Simulation summary

Calculations on Al4NPAs2 (P-42m) (-1% biaxial strain in the (001) plane) with MS2 yield a volume of 18.2 A^3/atom. With SevenNet-l3i5 (machine-learned potential), we obtain for LiTlI2 (Cmcm) a volume of 38.1 A^3/atom. With DFT (PBEsol), we obtain for BAl2P2As (I-4m2) a volume of 18.0 A^3/atom. Calculations on 3R-copper aluminum dioxide with DFT-LDA yield a volume of 9.6 A^3/atom. When it is measured, the volume is 10.04 Å³/atom (diffraction). Calculations on YLuGa2Te6 (Cm) with HSE06+D3(BJ) yield a volume of 31.6 A^3/atom. Calculations on AlSbSiS (P3m1) with HSE06+D3(BJ) yield a volume of 24.0 A^3/atom. Calculations on vanadium aluminium carbide MAX phase (P63/mmc) (-1% biaxial strain in the (10-10) plane) with r2SCAN+D3(BJ)-ATM yield a volume of 11.5 A^3/atom. With AM05, we obtain for IrNiSb (P4/nmm) a volume of 15.2 A^3/atom. With DFT-LDA, we obtain for TlSe3Cl (R3m) a volume of 28.2 A^3/atom. With DFT (PBEsol), we obtain for ZrTi2Ni3Si3 (P3m1) a volume of 14.7 A^3/atom. Calculations on Be4Se3O (Amm2) with DFT (PBEsol) yield a volume of 14.6 A^3/atom. With HSE06+D3, we obtain for solid hydrogen peroxide (HO) (+0.8% biaxial strain in the (110) plane) a volume of 7.8 A^3/atom. Experimentally, unstrained HO (P41212) has a volume of 8.24 Å³/atom (diffraction). Calculations on Sc2RhZn (P4/mmm) with r2SCAN meta-GGA yield a volume of 17.5 A^3/atom. Calculations on Mg4NiRh (Cmmm) (-3% biaxial strain in the (010) plane) with HISS yield a volume of 16.1 A^3/atom. Calculations on CoCuAl (I4mm) with r2SCAN meta-GGA yield a volume of 11.6 A^3/atom. With DFT-LDA, we obtain for In2AlGaTe4 (I-42m) a volume of 28.4 A^3/atom.